Calculated properties

compound; symmetry; theory; remark; result; expt.
Pd2Ni2AgIn5; P3m1, no. 156; r2SCAN; -; average DOS within approximately ±0.4 eV of the Fermi level 0.410 states/eV per atom; -
MnSe; P63mc; HSE06; "not the ground state; doubtful: two programs disagree under PBEsol"; heat of formation -1.04 eV atom⁻¹; MnSe (Fm-3m): formation enthalpy = -156.5 kJ/mol (powder, 298 K, Knudsen effusion at 1414-1628 K)